PET-OMAD-S (machine-learned potential) predicts that D1a Ni4W (-2.4% strain applied along the [110] axis) has an atomic volume of 11.2 A^3/atom. When unstrained Ni4W (I4/m) is measured, the volume is 11.67 Å³/atom (diffraction).

PBEsol+SOC gives GaGe2Ni9 (space group P-3m1) a mean density of states in a window of roughly ±0.4 eV centred on EF of 0.920 states/eV per atom, a maximum site-projected spin moment of 0.077 μB and a highest atom-resolved orbital moment mL in absolute value of 0.006 μB.